Compound, Symmetry, Method, Result, experiment
Cr₂SeSI₂, Imm2, r2SCAN+rVV10, computed lowest direct bandgap 1.13 eV, -
TlB₂F₇, Pa-3, an optimally tuned hybrid (PBE-based), tuned short-range Fock exchange fraction α 66.5 %; mean-square spread of the Wannier orbital chosen for optimal tuning 2.37 Å², -
NaNi2SbO6, P312, r2SCAN+U, E_form -1.36 eV atom⁻¹, -
CrWO₃F, C2, r2SCAN+U, "maximum on-site magnetic moment 2.43 Bohr magnetons; volume magnetization μ0M 0.00 T; lowest energy among non-FM spin configurations, referenced to FM -13 meV per magnetic atom", -
Mn₃O₂(SO₄)₂, P-1, DFT (r2SCAN), atomic volume 11.9 Å3/atom, -
LuAgTe₂, P-3m1, DD-r2SCANH with spin-orbit coupling, energy by which the lowest direct gap exceeds the band gap with the DD-r2SCANH functional 0.82 eV, -
CaCl₂ (calcium chloride), Pnma, DFT (PBE), atomic volume 26.9 Å3/atom, CaCl2 (Pnnm): volume 28.09 Å³/atom (diffraction)
Ba₂PdTeO₆, Fm-3m, hybrid DFT (HSE06), computed band gap Eg 1.81 eV, -